DFT results

formula & symmetry & system & functional & remark & result & experiment \\
\hline
ordered Cd₀.₂₅Hg₀.₂₅Zn₀.₅S & Cm & -2.4% isotropic strain within the (010) plane & DFT (r2SCAN) & - & volume 22.0 A^3/atom & - \\
Ge₃N₃P₅Sn₃ & P6̄ & - & vdW-DF & - & electronic density of states near the Fermi level (within about 0.4 eV) 0.232 states/eV per atom & - \\
copper manganese tin sulfide & Fmm2 & - & DFT (PBEsol) & - & largest local spin magnetic moment μ_spin 4.023 μB & Cu2MnSnS4 (I-42m): ordered moment = 4.28 μB (for Mn, at 2 K, by neutron diffraction, on a single crystal) \\
ZrSe2 & - & sheet & DFT (PBEsol) & - & conduction band minimum below the vacuum level 5.20 eV & - \\
MnO₆SnTi₂ & R3 & - & DFT (r2SCAN) & doubtful: it includes the strain energy of another functional's geometry & formation energy from the elements -2.59 eV/atom & - \\
BiSbSnTe₄ & - & 2D sheet & DFT (PBEsol) & - & cell length a 4.330 Å; b lattice parameter 7.518 Å; ⟨dNN⟩ 3.035 Å; thickness between the outermost atoms 11.12 Å; shortest Sb–X distance (X in the first shell) 2.948 Å; d_max from Sb to its first coordination shell 3.204 Å & - \\
CdI2 & - & sheet & DFT (r2SCAN) & doubtful & direction-averaged hole mass mh (harmonic mean) 0.710 m₀ & - \\
BrMn₂P & R3m & 1.5 GPa & rev-vdW-DF2 & - & mean Fermi speed 2.097 10⁵ m/s; largest local spin magnetic moment μ_spin 3.387 μB & - \\
ordered WSe₀.₅Te₁.₅ & Pm & uniaxial [010] strain of +1.5% & rev-vdW-DF2 & - & volume 25.0 A^3/atom & - \\
ordered Ba₀.₅Sr₀.₅ZrO₃ & P4/mmm & +2.4% [001] uniaxial strain, lateral dimensions fixed & DFT (r2SCAN) & - & effective mass of electrons 0.53 m₀ & - \\
N₂TaV & P6̄m2 & - & DFT-LDA & - & theoretical E_gap 0.00 eV & - \\
Mn2CoPt & P4/mmm & - & DFT (PBEsol) & - & net spin moment 2.24 μB/atom & - \\
AlInO₆Zn₃ & R3m & - & DFT (r2SCAN) & doubtful: it includes the strain energy of another functional's geometry & formation energy from the elements -2.09 eV/atom & - \\
AlAsIn₄N₄ & Imm2 & - & DFT (PBE) & - & volume 16.9 A^3/atom & - \\
B1 aluminum nitride & - & +2.4% shear deformation between [001] and [110] & DFT (PBEsol) & - & theoretical direct band gap 5.465 eV & AlN (F-43m): smallest direct gap = 5.93 eV (film, spectroscopic ellipsometry) \\
HfN₃Nb₂ & C2/m & in the TaNb₂N₃ lattice & DFT (PBE) & - & electronic density of states near the Fermi level (within about 0.4 eV) 0.324 states/eV per atom & - \\
MoNbSe₄ & P6̄m2 & -1.5% isotropic strain within the (0001) plane & DFT (PBEsol) & - & theoretical E_gap 0.00 eV & - \\
BiKTe₂ & R3̄m & - & DFT-LDA & doubtful & average electronic part of the relative permittivity 12.13; mean long-wavelength refractive index 3.483 & - \\
GePb₃Se₄ & Pm3̄m & in the Ba₃GeSe₄ lattice & PBE0 & - & theoretical direct band gap 1.592 eV & - \\
CMg₂Na₂S & P4mm & -0.75% isotropic strain within the (001) plane & DFT (PBEsol) & - & cell length a 4.052 Å; lattice constant c 6.499 Å; mass per unit volume 2.158 g/cc; ⟨dNN⟩ 2.443 Å; shortest Na–X distance (X in the first shell) 2.657 Å; d_max from Na to its first coordination shell 3.213 Å & - \\
Ba₂Mn₂OSb₂ & P6₃/mmc & +2% isotropic strain within the (0001) plane & DFT (PBEsol) & - & net spin moment 1.37 μB/atom & - \\
ordered GeS₀.₅Te₀.₅ & Cm & (001) in-plane biaxial strain of +2%, no out-of-plane cell relaxation & DFT (PBE) & - & direction-averaged hole mass mh (harmonic mean) 0.321 m₀; strain energy 4.581 meV atom⁻¹; average in-plane stress (σxx + σyy)/2 (tensile > 0) 1.383 GPa & - \\
In2PSb & P3m1 & - & PET-OMAD-S (machine-learned potential) & - & K0 50 GPa & - \\
B₂FeMo & Pmc2₁ & - & DFT (PBEsol) & - & volume 9.1 A^3/atom & - \\
chromium vanadate & Cmmm & - & DFT (PBE) & - & volume 9.8 A^3/atom & CrVO4 (Cmcm): volume = 11.38 Å³/atom (diffraction) \\
Ge₇Ir₃ & Im3̄m & uniaxial [001] strain of -1% & PET-MAD-S 1.6 (machine-learned potential) & - & volume 16.5 A^3/atom & - \\
ordered Hf₀.₂₅Zr₀.₇₅Se₂ & P3̄m1 & -0.8% isotropic strain within the (0001) plane & PBE+D3(BJ) & without LO-TO splitting & highest optical phonon frequency at Γ 259 cm⁻¹ & - \\
CN₃Ti₄ & Pm3̄m & 7.5 GPa & GFN1-xTB (tight binding) & - & K0 274 GPa & - \\
LiS₄Ta₂ & - & 2D sheet & DFT (r2SCAN) & - & work function φ 5.89 eV & - \\
ordered Hf₁.₅Ti₀.₅N & Amm2 & +2.4% [001] uniaxial strain, lateral dimensions fixed & DFT (PBEsol) & - & ⟨dNN⟩ 2.174 Å; shortest N–X distance (X in the first shell) 2.112 Å; d_max from N to its first coordination shell 2.260 Å & - \\
Bi₄GeTe₇ & P3̄m1 & uniaxial [0001] strain of -1.5% & rev-vdW-DF2 & - & strain energy 0.859 meV atom⁻¹; uniaxial normal stress (compression negative) -0.453 GPa & - \\
TiS2 & P42/nmc & at 4 GPa & DFT (PBEsol) & - & DOS at the Fermi level 0.037 states/eV per atom & - \\